DFT results

We ran GGA-PBE on rhombohedral In4SiGe3O14 (space group #166) and found that its volume is 10.7 Å³/atom.
When trigonal SnZr2MoS8 (space group #156) is calculated with optB88-vdW, the computed band gap is 0.00 eV.
When theta-CuGa2 (-2.25% biaxial strain in the (001) plane, other dimensions held) is calculated with MACE-MPA-0 (machine-learned potential) (remark: without LO-TO splitting), the highest zone-center phonon frequency is 221 cm-1.
We ran PET-OMAD-S (machine-learned potential) on orthorhombic ordered LiCl0.75Br0.25 (space group #65) and found that its formation energy is -1.81 eV/atom.
We ran PBE+D3(BJ) on trigonal platinum disulphide (PtS2) (space group #164) (+3% uniaxial strain along [1-100]) and found that its energy relative to the unstrained cell is 8.447 meV/atom and its uniaxial stress, positive in tension is 5.340 GPa.
When hexagonal MgIn2SiO6 (space group #187) is calculated with GGA-PBE, the computed band gap is 0.31 eV.
We ran PET-MAD-S 1.6 (machine-learned potential) on monoclinic Hf4CN3 (space group #12) (started as C2/m (form 2)) and found that its energy relative to the C2/m (form 1) structure is -4.95 meV/atom.
When orthorhombic NbTi2SnO8 (space group #44) is calculated with GGA-PBE, the volume is 11.6 Å³/atom.
We ran r²SCAN on LaPb2TaO6 (space group C2/m) (+1.2% biaxial strain in the (001) plane) and found that its hole mass (harmonic mean over directions) is 0.861 m_e, its energy relative to the unstrained cell is 1.908 meV/atom and its mean in-plane stress, positive in tension is 1.659 GPa.
We ran EAM (force field) on monoclinic CuZr (space group #8) (+2% biaxial strain in the (100) plane) (remark: doubtful: it relaxed to a cell whose proportions differ from the given one's by over 8%) and found that its volume is 18.6 Å³/atom.
When rhombohedral InBP2 (space group #160) (-1.5% biaxial strain in the (10-10) plane) is calculated with GGA-PBE, the strain normal to the (10-10) plane is 1.284 %.
When hausmannite (manganomanganic oxide) (-1.5% uniaxial strain along [001]) is calculated with GGA-PBE (remark: not the ground state), the net magnetic moment is 1.86 μB/atom. Experimentally, unstrained Mn3O4 (body-centred tetragonal, I41/amd) has a saturation moment per atom of 0.264 μB.
When a free-standing 2D crystal of cobaltous fluoride (CoF2) is calculated with HSE, the ionization energy is 8.43 eV.
We ran GFN1-xTB (tight binding) on monoclinic ordered AlP0.25As0.75 (space group #8) and found that its bulk modulus is 68 GPa.
When a free-standing 2D crystal of TiSSe (on the lattice of MoSSe) is calculated with GGA-PBEsol, the density of states within about 0.2 eV of the Fermi level is 0.377 states/eV per atom.
When orthorhombic CoFe (space group #65) (+1.5% uniaxial strain along [001]) is calculated with LDA, the volume is 10.7 Å³/atom. In experiments on unstrained CoFe (Pm-3m), the volume is 11.66 Å³/atom (diffraction).